We ran PBEsol on Ga substituting for Ge (next to 1 Si and 3 Sn) in ordered Sn$_{0.25}$Ge$_{0.375}$Si$_{0.375}$ (space group R3m) (dopant: Ga, 8.33%) and found that its lattice parameter along the a axis is 4.079 angstrom, its unit-cell parameter c is 40.60 angstrom, its mean dopant-site bond length (CN = 4) is 2.515 angstrom and its change in cell volume per atom is -0.249 %.
We ran PBEsol on Sn2GeSeTe2 (space group P3m1) and found that its lattice parameter along the a axis is 4.269 angstrom, its unit-cell parameter c is 10.59 angstrom, its density ρ is 6.400 g/cc, its average nearest-neighbor distance is 2.933 angstrom and its smallest interatomic separation is 2.881 angstrom.
When Hg substituting for Ag in chalcopyrite silver aluminum ditelluride (dopant: Hg, 25%) is calculated with r2SCAN, the lattice parameter along the a axis is 6.498 angstrom, the unit-cell parameter c is 11.98 angstrom, the mean dopant-site bond length (CN = 4) is 2.980 angstrom and the change in cell volume per atom is 3.095 %.
We ran PBE on Sc$_4$O$_3$Se$_2$S (space group C2) and found that its lattice parameter along the a axis is 10.20 angstrom, its unit-cell parameter b is 5.978 angstrom, its unit-cell parameter c is 6.475 angstrom, its density ρ is 4.088 g/cc, its average nearest-neighbor distance is 2.270 angstrom and its lattice parameter β (conventional cell) is 120.7 deg.
We ran PBEsol on ordered Hf$_{0.25}$Zr$_{0.75}$N (space group Pm$\bar{3}$m) and found that its lattice parameter along the a axis is 4.538 angstrom.
We ran rVV10 on ordered MoSSe$_{0.5}$Te$_{0.5}$ (space group P3m1) and found that its lattice parameter along the a axis is 3.343 angstrom and its unit-cell parameter c is 13.08 angstrom.
When ordered Hf$_{0.5}$Zr$_{0.5}$N (space group I4$_1$/amd) is calculated with PBE, the lattice parameter along the a axis is 4.572 angstrom, the unit-cell parameter c is 9.137 angstrom, the density ρ is 10.36 g/cc, the average nearest-neighbor distance is 2.258 angstrom and the smallest interatomic separation is 2.248 angstrom.
We ran PBE on beta-Si3N4 (space group P63/m) and found that its lattice parameter along the a axis is 7.661 angstrom, its unit-cell parameter c is 2.925 angstrom, its density ρ is 3.134 g/cc, its average nearest-neighbor distance is 1.744 angstrom and its smallest interatomic separation is 1.742 angstrom. Experimentally, it has a = 7.608, c = 2.911 Å (hexagonal, 298 K, hexagonal form with the shorter c axis) and a density of 3.2 g/cm³ (β, whisker).
When Ta substituting for Zr in D023 zirconium trialuminide (dopant: Ta, 10%) is calculated with PBEsol, the lattice parameter along the a axis is 3.976 angstrom, the unit-cell parameter c is 17.11 angstrom, the mean dopant-site bond length (CN = 12) is 2.858 angstrom and the change in cell volume per atom is -0.952 %.
We ran PBEsol on CaPd$_2$P$_2$ (space group I4/mmm) and found that its lattice parameter along the a axis is 4.116 angstrom, its unit-cell parameter c is 9.618 angstrom, its density ρ is 6.418 g/cc, its average nearest-neighbor distance is 2.468 angstrom and its smallest interatomic separation is 2.173 angstrom. Experiment gives it a = 4.147 Å (ThCr2Si2 type, X-ray powder diffraction).
When C substituting for N (site 4 of 6) in ordered Sc$_{0.5}$In$_{0.5}$N (space group P3m1) (sublattice concentration 1/18) is calculated with PBEsol, the lattice parameter along the a axis is 3.249 angstrom, the unit-cell parameter c is 15.64 angstrom, the mean dopant-site bond length (CN = 6) is 2.272 angstrom and the change in cell volume per atom is 0.631 %.
We ran PBEsol on Cd substituting for In (site 2 of 2) in ordered In$_{0.5}$Al$_{0.5}$As (space group R3m) (dopant: Cd, 25%) and found that its lattice parameter along the a axis is 4.126 angstrom, its unit-cell parameter c is 41.24 angstrom, its mean dopant-site bond length (CN = 4) is 2.627 angstrom and its change in cell volume per atom is -0.622 %.
We ran PBEsol on Fe substituting for In in cubic indium mononitride (sublattice concentration 1/16) and found that its lattice parameter along the a axis is 4.958 angstrom, its mean dopant-site bond length (CN = 4) is 1.969 angstrom and its change in cell volume per atom is -1.869 %.
When Sr substituting for K (14-fold site) in ordered K$_{1.5}$Na$_{0.5}$CrO$_4$ (space group P$\bar{3}$m1) (sublattice concentration 1/6) is calculated with r2SCAN, the lattice parameter along the a axis is 5.791 angstrom, the unit-cell parameter c is 7.413 angstrom, the mean dopant–nearest-neighbour distance is 2.414 angstrom and the change in cell volume per atom is -2.050 %.
When InGaAlSb3 (space group Imm2) is calculated with PBEsol, the lattice parameter along the a axis is 4.424 angstrom, the unit-cell parameter b is 4.431 angstrom, the unit-cell parameter c is 18.82 angstrom, the density ρ is 5.191 g/cc, the average nearest-neighbor distance is 2.691 angstrom and the average nearest-neighbor distance around Sb (CN = 4) is 2.714 angstrom.
When a substitutional As dopant in elemental silicon-III (dopant: As, 1.56%) is calculated with r2SCAN, the lattice parameter along the a axis is 6.646 angstrom, the mean dopant-site bond length (CN = 4) is 2.446 angstrom and the change in cell volume per atom is 0.067 %.
We ran PBEsol on CsKCl2 (space group P21/m) and found that its lattice parameter along the a axis is 4.290 angstrom, its unit-cell parameter b is 6.008 angstrom and its unit-cell parameter c is 10.96 angstrom.
When Se substituting for B in CrB-type niobium monoboride (space group Cmcm) (sublattice concentration 1/14) is calculated with PBEsol, the lattice parameter along the a axis is 3.313 angstrom, the unit-cell parameter b is 8.744 angstrom, the unit-cell parameter c is 3.197 angstrom, the mean dopant-site bond length (CN = 2) is 2.215 angstrom and the change in cell volume per atom is 3.160 %.
We ran PBE+D3(BJ) on Bi substituting for S (site 3 of 4) in ordered W$_{0.75}$Mo$_{0.25}$SSe (space group P3m1) (sublattice concentration 1/12) and found that its lattice parameter along the a axis is 3.223 angstrom, its unit-cell parameter c is 25.31 angstrom, its mean dopant-site bond length (CN = 3) is 2.887 angstrom and its change in cell volume per atom is 2.153 %.
When Ba$_2$CuHgS$_4$ (space group P4/mmm) is calculated with PBEsol, the lattice parameter along the a axis is 4.528 angstrom and the unit-cell parameter c is 10.90 angstrom.
When LaFeSi (space group P4/nmm) is calculated with PBE, the lattice parameter along the a axis is 4.090 angstrom and the unit-cell parameter c is 7.209 angstrom. As measured, it has a = 4.052, c = 7.179 Å (Cu2Sb type).
When Ga substituting for In in InAs (indium monoarsenide) (sublattice concentration 1/16) is calculated with PBEsol, the lattice parameter along the a axis is 6.065 angstrom, the mean dopant-site bond length (CN = 4) is 2.486 angstrom and the change in cell volume per atom is -1.294 %.
When Au$_5$Sn (space group R32) is calculated with PBE, the lattice parameter along the a axis is 5.187 angstrom and the unit-cell parameter c is 14.56 angstrom. Experimentally, it has a = 5.092, c = 14.333 Å (diffraction).
When AgAl (space group P2/m) is calculated with PBE, the lattice parameter along the a axis is 5.092 angstrom, the unit-cell parameter b is 2.936 angstrom and the unit-cell parameter c is 9.269 angstrom.